B1WC run on SnSi₃ (tin silicide) in R3m, biaxial ε∥ = +1.6%, (0001) plane finished: calculated band gap = 0.94 eV
r2SCAN+D3(BJ) run on Si₄S₇O in P1 finished: volume = 20.7 Å³/atom
N12-SX run on Ba₂SrZr₃O₉ (barium strontium zirconium oxide) in P6₃/mmc finished: calculated band gap = 4.89 eV
r²SCAN run on LaIr₃Ge₂ (lanthanum iridium germanide) in P6/mmm finished: volume = 17.7 Å³/atom
r²SCAN run on PtAg3Zn4 in P4/mmm finished: calculated band gap = 0.00 eV
r²SCAN run on Cd4Zn2STe5 in P3m1 finished: volume = 31.4 Å³/atom
r²SCAN run on PdNiGe in P4/nmm finished: phonon-limited resistivity at 300 K = 11.7 μΩ cm
HSEsol+SOC run on PtNiGeSi in Pmn2₁ finished: volume = 13.8 Å³/atom
r2SCAN+D3(BJ) run on ZrTiSe₆ (zirconium titanium selenide) in Pm finished: density = 5.578 g/cm³, mean distance to the nearest neighbour = 2.497 Å, lattice constant a = 5.374 Å, lattice constant b = 3.656 Å, lattice constant c = 9.368 Å, β of the conventional cell = 97.54 °
GGA-PBEsol run on Cs2KCo3Se6 in C2/m finished: formation energy = -0.56 eV/atom
MACE-MPA-0 (machine-learned potential) run on TeSe₃O in P1, biaxial ε∥ = +2%, (010) plane finished: volume = 29.2 Å³/atom
GGA-PBEsol run on Sc₃InYN₅ (scandium indium yttrium nitride) in R3m finished: elastic Debye temperature = 685.8 K
HSE12s run on Li3SbTe4 in I-42m finished: calculated smallest direct gap = 1.681 eV
r²SCAN run on NbPdGa in I4mm finished: lattice constant a = 2.907 Å, lattice constant c = 11.01 Å, density = 9.607 g/cm³, mean distance to the nearest neighbour = 2.669 Å
r2SCAN+D4 run on C₂BiO₃ in C2/m, biaxially strained by -2.4% in the (100) plane, cell otherwise fixed finished: calculated band gap = 2.37 eV
optB88-vdW run on Cu2SiSe3 in Imm2 finished: volume = 22.1 Å³/atom
TASK run on Al₄B₂N₄AsP in Cm finished: calculated band gap = 1.23 eV
rVV10 run on W₂MoS₅Se in Cm finished: formation energy = -0.86 eV/atom
rMS-RPBEl run on intermetallic Sr₂Ag₈ZnHg in P6̄m2 finished: formation energy = -0.21 eV/atom
MACE-MPA-0 (machine-learned potential) run on LaSn2 in I41/amd (remark: without LO-TO splitting) finished: highest zone-center phonon frequency = 170 cm-1
HSE run on Mg₄SiGeO₈ in F4̄3m finished: calculated smallest direct gap = 5.959 eV
r2SCAN+rVV10 run on HfZr₄Se₁₀ (hafnium zirconium selenide) in P3̄m1, +3% [112̄0] uniaxial strain, lateral dimensions fixed finished: calculated smallest direct gap = 1.160 eV
vdW-DF run on 2H-tungsten disulfide in P6₃/mmc, biaxial ε∥ = +0.75%, (0001) plane finished: volume = 20.0 Å³/atom; vs lab value: unstrained WS2 (P63/mmc): volume = 17.68 Å³/atom (diffraction)
HSEsol run on Rb₄Sr₄AsPBi₂ in I4mm finished: volume = 41.7 Å³/atom
r²SCAN run on intermetallic NbNi₂ in Fd3̄m finished: lattice constant a = 6.733 Å, density = 9.154 g/cm³, mean distance to the nearest neighbour = 2.517 Å
GGA-PBEsol run on Na₆B₂AsP₃ in R3 finished: transverse speed of sound in a polycrystal = 2.380 km/s, elastic Debye temperature = 280.2 K
HSE run on Rb₂SO₂F₄ in I4/mmm finished: volume = 17.3 Å³/atom
SevenNet-0 (machine-learned potential) run on PbBiF₅ (lead bismuth fluoride) in C2/c finished: volume = 21.6 Å³/atom
GGA-PBEsol run on CsMg₂Zn₂As₃ (cesium magnesium zinc arsenide) in Pmmm finished: calculated smallest direct gap = 0.673 eV
r²SCAN run on niobium diarsenide in C2/m, biaxially strained by +1.5% in the (001) plane, cell otherwise fixed (remark: without LO-TO splitting) finished: highest zone-center phonon frequency = 276 cm-1; vs lab value: unstrained NbAs2 (monoclinic, C2/m): highest zone-centre phonon = 300 cm⁻¹ (single crystal, 10 K, polarized Raman scattering)
GGA-PBEsol run on Ba2AgAuP2 in P-6m2 finished: bulk modulus = 63 GPa
GGA-PBEsol run on LaBiO₂S in P3m1 finished: lattice constant a = 3.982 Å, lattice constant c = 6.820 Å, density = 7.306 g/cm³, mean distance to the nearest neighbour = 2.496 Å